Computed values

Formula  Space group  Case  Theory  Remark  Result  experiment
Hg5Ga6O14  Cmc21  -  HSE  -  computed smallest direct band-gap energy E_g,dir 1.54 eV  -
CsNaBa2Hg2Te2Se2F2  C2/m  -  r²SCAN  -  E_f -1.84 eV per atom  -
AgVO4  C2/c  -  r²SCAN  -  volume 15.4 Å3/atom  -
B19 WIr  Pmma  -  r²SCAN  -  E_compound − E_competing phases -26 meV per atom; total DOS at the Fermi energy 0.59 per eV per atom  -
La4Ti3O12  P21/c  -  r²SCAN  -  net magnetization 0.00 μB/atom  -
Ca3Cu2Al2O5S2  I4/mmm  -  HSE  -  computed band gap 3.18 eV  -
Bi2MgO4  P42/mbc  Bi-site Pb  the study of a defect (r2SCAN, against HSE06's band edges, with one trapped carrier's self-interaction removed)  -  ΔH_f of the defect at E_F = E_VBM + E_g/2 in its most favorable growth limit 0.54 eV; E_peak of the acceptor emission 1.40 eV  -
Ba2Sn3O8  C2/m  -  r²SCAN  -  compression modulus 106 GPa  -
Ta4HgSe  Pmma  -  r2SCAN+rVV10  -  compression modulus 131 GPa  -
LiFePO4  Pnma  -  HSE  -  maximum atomic magnetic moment μ_max 3.46 μB; J_s 0.00 T; energy by which FM order is favored over the best competing order -13 meV per magnetic atom  ordered moment 3.8 μB (olivine, for Fe, neutron diffraction), saturation moment per atom 0.6286 μB (orthorhombic olivine, single crystal, in a saturating field, 5 K, pulsed-field magnetization)
BaSc2RuSb  I4/mmm  -  r2SCAN+rVV10  -  volume 26.1 Å3/atom  -
(001) ThCoGa surface  C2/m  no spin  r²SCAN  -  specific surface energy 1.25 J/m²  -
Sc4Hf4SnC6  P2/m  -  GGA-PBEsol  -  ρ_calc 7.73 g cm⁻³; E_compound − E_competing phases 81 meV per atom; total DOS at the Fermi energy 0.24 per eV per atom  -
KLaNi4As4  P4/mmm  -  r²SCAN  -  shear elastic modulus 29 GPa; Young modulus 75 GPa  -
Ir3AsP  I4/mmm  -  r²SCAN  -  volume 17.2 Å3/atom  -
Ga3TcN4  Pmn21  -  r²SCAN  -  computed band gap 0.00 eV  -
(001) CsTaWO5F2 surface  Cm  -  r2SCAN+rVV10  -  specific surface energy 0.23 J/m²  -
Ag3Al5S9  Cc  S-site P  the study of a defect (r2SCAN+rVV10, against HSE06's band edges, with one trapped carrier's self-interaction removed)  -  ΔH_f of the defect at E_F = E_VBM + E_g/2 in its most favorable growth limit -0.29 eV  -
NaLiMgSn2Se4  R3m  -  r2SCAN+rVV10  -  compression modulus 40 GPa  -
(111) Ca2PaN3 surface  Cmcm  -  r²SCAN  perhaps lowered by a distortion  specific surface energy 0.71 J/m²  -
DyMgCu4  F-43m  -  r²SCAN  -  ρ_calc 8.02 g cm⁻³; E_compound − E_competing phases -34 meV per atom; total DOS at the Fermi energy 0.41 per eV per atom  -
MgS  P63/mmc  -  a hybrid's calculation of manganese's light (HSE06 ΔSCF on r2SCAN+U's structure, scaled to measurement)  -  luminescence energy of divalent manganese 1.82 eV  -
NdYC  R-3m  -  rev-vdW-DF2  -  E_f -0.25 eV per atom  -
HgZn3Te4  I-42m  (110) surface  r2SCAN+rVV10  -  specific surface energy 0.39 J/m²  -